- As1 Li1 O4 Zn1 in #82: PBEsol calculated smallest direct gap 3.348 eV
- SnSiGe2 in R3m, -1.5% biaxial strain in the (0001) plane: PBEsol volume 24.2 Å³/atom
- ordered ZnS0.5Te0.5 in #156, +1% uniaxial deformation along [11-20]: r2SCAN energy relative to the unstrained cell 0.566 meV/atom, uniaxial stress, positive in tension 0.751 GPa
- Ag1 Ca2 Zn3 in #166: r2SCAN energy of formation -0.28 eV/atom
- Mn1 Pt5 in #65: HSEsol calculated band gap 0.00 eV
- Cr3 Cu1 Ir2 Zr6 in #65: r2SCAN density 9.049 g/cm³, mean distance to the nearest neighbour 2.832 Å, lattice constant a 4.623 Å, lattice constant b 13.85 Å, lattice constant c 6.600 Å, mean distance from the Cu site to its 14 nearest neighbours 3.023 Å
- Al2 In4 N3 P3 in #21: PBEsol volume 18.1 Å³/atom
- MgF2 in Pa-3, at 4 GPa: r2SCAN (remark: without LO-TO splitting) top optical phonon 497 cm-1; vs experiment: MgF2 (rutile, P42/mnm) at ambient pressure: highest zone-centre phonon = 511.2 cm⁻¹ (single crystal, 300 K, Raman spectroscopy)
- Ga1 La1 Pd2 in #166: HSE06 energy of formation -1.00 eV/atom
- InGa2Al2As5 in Imm2: MGGAC (remark: doubtful) mean electron mass 0.27 m_e
- Au1 Cu1 In4 Sc6 in #139, biaxial ε∥ = +1.5%, (001) plane: r2SCAN lattice constant a 4.788 Å, lattice constant c 22.18 Å, density 6.463 g/cm³, mean distance to the nearest neighbour 2.986 Å, shortest distance from Sc to its first shell of neighbours 2.879 Å, longest distance from Sc to its first shell of neighbours 3.386 Å
- I2 Li1 O4 Sb3 in #38: r²SCAN+D4 hole mass (harmonic mean over directions) 0.667 m_e
- ordered GaP0.4As0.6 in #119: HSE06 calculated band gap 1.88 eV; vs experiment: GaP0.4As0.6 (alloy, F-43m): band gap = 1.91 eV (300 K)
- Hf1 Ni1 Pt1 Si2 in #119: GAM (remark: without LO-TO splitting) top optical phonon 610 cm-1
- Ba3WO6 in R-3: GW (G₀W₀@HSE06) calculated band gap 4.94 eV
- HfV3N2 in Amm2: r2SCAN density of states within about 0.2 eV of the Fermi level 0.836 states/eV per atom